Simulation summary

## monoclinic EuFe2Br8 in #12
r²SCAN+U+rVV10 results
volume: 33.1 Å³ per atom

## orthorhombic YAuOSe in #67
r2SCAN results
volume: 18.8 Å³ per atom

## tetragonal Y2PtGa in #123
r2SCAN results
volume: 21.9 Å³ per atom

## cubic Mn7Fe in #225
r2SCAN results
volume: 13.5 Å³ per atom

## orthorhombic Au2PdAl in #63
r2SCAN results
volume: 16.2 Å³ per atom

## Rb3Y3TiSe8 in R-3m
r²SCAN+rVV10 results
volume: 30.7 Å³ per atom

## cubic TlAg3HfS4 in #215
r²SCAN+rVV10 results
volume: 26.7 Å³ per atom

## rhombohedral Li2(BH4)(NH2) in #148
r2SCAN results
volume: 8.8 Å³ per atom
experiment: volume 9.33 Å³/atom (298 K, diffraction)

## rhombohedral La2AsP in #166
r²SCAN+rVV10 results
volume: 28.6 Å³ per atom

## tetragonal MnZnAl2 in #139
r2SCAN results
volume: 14.1 Å³ per atom

## Fr2TlScF6 in Fm-3m
r2SCAN results
volume: 21.0 Å³ per atom

## orthorhombic La4FeIn in #71
r2SCAN results
volume: 30.4 Å³ per atom